DFT results

Within GGA-PBE, Fe3Co5 (Pmm2) is found to have a maximum first-shell bond length around iron of 2.468 angstrom.

indium(III) nitride (InN) was studied in PET-OMAD-S (machine-learned potential), where its shear modulus (VRH average) equals 49.13 GPa, its E_VRH equals 130.8 GPa, its elastic stiffness c11 equals 199.4 GPa, its elastic stiffness c12 equals 102.0 GPa, its elastic stiffness c13 equals 86.89 GPa and its elastic stiffness c33 equals 213.5 GPa. As measured, InN (P63mc) has a C12 of 104 GPa (wurtzite, 300 K). As measured, InN (P63mc) has a C11 of 225 GPa (film, grazing-incidence inelastic x-ray scattering), a C13 of 108 GPa (film, grazing-incidence inelastic x-ray scattering) and a C33 of 265 GPa (film, grazing-incidence inelastic x-ray scattering).

Within LDA, B1 lead sulphide is found to have a shear modulus (VRH average) of 31.37 GPa, an E_VRH of 80.90 GPa and a Poisson's ratio from the Hill-averaged bulk and shear moduli of 0.289. Experiment gives it a shear modulus of 32.6 GPa (galena, 293 K), a Young's modulus of 71.5 GPa (galena) and a Poisson's ratio of 0.27 (cubic, polycrystal, 293 K).

LaBiAl2O6 (P42/mcm) (uniaxial [100] strain of +0.5%) was studied in GGA-PBEsol, where its strain energy per atom equals 0.204 meV per atom and its stress along the uniaxial loading direction (positive for tension) equals 1.508 GPa.

WSnS3Te (P21/m) was studied in r2SCAN+rVV10 (remark: without LO-TO splitting), where its highest phonon wavenumber at q = 0 (without LO–TO splitting) equals 398 1/cm.

B3NPAs (P3m1) was studied in SevenNet-l3i5 (machine-learned potential), where its average volume per atom equals 10.6 Å³/atom.

Sc2AlBiO6 (R3) was studied in GGA-PBE (remark: doubtful: it includes the strain energy of another functional's geometry), where its ΔEf equals -2.74 eV/atom.

In2PAs (P-4m2) was studied in HSE, where its theoretical band gap equals 0.44 eV.

Ni4InGaZn2 (Pmmm) was studied in GGA-PBE, where its ΔEf equals -0.19 eV/atom.

Within GGA-PBEsol, TlGeBrI2 (Cm) is found to have a directionally averaged hole effective mass (harmonic mean) of 0.222 mₑ.

Zn5S4Se (I-4m2) was studied in mBJ, where its directionally averaged hole effective mass (harmonic mean) equals 0.594 mₑ.

Within GGA-PBEsol, KBe2BO3F2 (R-3c) is found to have an average volume per atom of 11.8 Å³/atom. Experimentally, it has a volume of 11.77 Å³/atom (298 K, diffraction).

ScAlN2 (P3m1) (at a pressure of 10 GPa) was studied in GGA-PBEsol, where its theoretical minimum vertical band gap equals 2.052 eV.

TaInS2 (P63/mmc) was studied in r²SCAN, where its average volume per atom equals 21.0 Å³/atom.

Within GGA-PBE, Y2PN (P4/mmm) is found to have a compression modulus of 105 GPa.

β′-NbRu (at a pressure of 6 GPa) was studied in rSCAN, where its DOS near EF (about ±0.2 eV) equals 1.092 states/eV per atom and its Fermi velocity averaged over the Fermi surface equals 4.923 10⁵ m/s.